[rVV10] Nb2Se (P4/nmm): N(E) within ~0.4 eV of EF = 0.629 states/eV per atom, highest Gamma-point phonon wavenumber of the calculated cell = 251.7 cm-1
[PBEsol0] rock-salt burnt lime (Fm-3m), (110)-plane biaxial strain: +1% (remark: without LO-TO splitting): ω_max(Γ) = 291 cm-1; vs experimental value: unstrained CaO (Fm-3m): highest zone-centre phonon 311 cm⁻¹
[HSE06 hybrid DFT] Ga3InP3Sb (Pm): formation energy from the elements = -0.32 eV/atom
[r2SCAN meta-GGA] Al2S2Se (Imm2): crystallographic density Dx = 2.856 g/cm^3, average nearest-neighbour interatomic distance = 2.303 Å, lattice parameter a = 3.699 Å, b-axis length = 11.46 Å, c-axis length = 5.405 Å, Al-site bond length averaged over the 4 nearest neighbours = 2.304 Å
[r2SCAN+SOC] Pd3ScZn2 (P4/mmm): formation energy from the elements = -0.71 eV/atom
[LDA (VWN)] RuAl5 (P-62m): N(E) within ~0.2 eV of EF = 0.388 states/eV per atom
[DFT (PBEsol)] AlAs3In3P (Cm): formation energy from the elements = -0.09 eV/atom
[r2SCAN meta-GGA] sphalerite-type cadmium(II) telluride: average volume per atom = 35.3 Å³ per atom; vs experimental value: volume 34.01 Å³/atom (diffraction)